DFT results

When Zr at the Nb position (site 1 of 3) in HfTa2Nb3N6 [Pm] (1 out of 6) is calculated with optB88-vdW, the near-Fermi-level density of states (DOS, window half-width ≈ 0.4 eV) is 0.298 states/eV per atom.

When Co3Ag3Sn2 [Pmm2] is calculated with GGA-PBE, the average volume per atom is 16.6 Å³/atom.

When the tetragonal strontium titanium oxide(100) surface (film thickness 11.0 Å) is calculated with rev-vdW-DF2 (remark: doubtful: it includes the strain energy of another functional's geometry), the specific surface energy is 1.29 J m⁻².

We ran GGA-PBEsol on the (11-20) surface of NaNbSe2 [P63/mmc] (5.3 Å film) and found that its computed electronic band gap is 0.00 eV.

We ran LDA on a sheet of 3R-tungsten disulphide [R3m] (3L) (remark: doubtful) and found that its electron affinity χ is 4.21 eV.

We ran LDA on a sheet of 3R-gallium(II) selenide (3L) and found that its computed electronic band gap is 1.05 eV. When GaSe (R3m) is measured, the band gap is 3.5 eV (film, doped, 1 layer, 77 K, Scanning tunnelling spectroscopy).

We ran LDA on the m-hafnium dioxide(001) surface (film thickness 5.2 Å) (remark: doubtful: the cells may differ in a second way, such as a distortion that only some of them made, so their differences needn't come from the stated change) and found that its computed electronic band gap is 4.15 eV. Experimentally, bulk HfO2 (monoclinic, P21/c) has a band gap of 6.0 eV (approximate).

We ran r²SCAN on tantalum(V) oxide [Pbam] and found that its unit-cell parameter a is 5.635 Å, its b-axis length is 12.03 Å and its c-axis lattice parameter is 3.569 Å.

When the NaAgH2F4(010) surface [C2/m] (film thickness 8.8 Å) is calculated with SevenNet-0 (machine-learned potential), the specific surface energy is 0.22 J m⁻².

When P at the Te position in Zn2SeTe [P3m1] (1 out of 9) is calculated with GGA-PBEsol, the unit-cell parameter a is 4.086 Å, the c-axis lattice parameter is 6.787 Å, the average nearest-neighbor distance at the 4-coordinate dopant site is 2.297 Å and the ΔV_atom/V_atom is -2.329 %.

We ran r²SCAN+D3(BJ)-ATM on a neutral B interstitial in Cu2H [C2/m] (36-atom cell) and found that its near-Fermi-level density of states (DOS, window half-width ≈ 0.4 eV) is 0.163 states/eV per atom.

When a neutral missing Cu atom in IrCuAl4 [I422] (24-atom host supercell) is calculated with PBE+SOC, the near-Fermi-level density of states (DOS, window half-width ≈ 0.4 eV) is 0.437 states/eV per atom.